Calculated properties

compound & space group & theory & mean atomic volume [Å³/atom] & experiment \\
\hline
VOBr & Pmmn, #59 & r²SCAN & 18.6 & volume 17.92 Å³/atom (diffraction) \\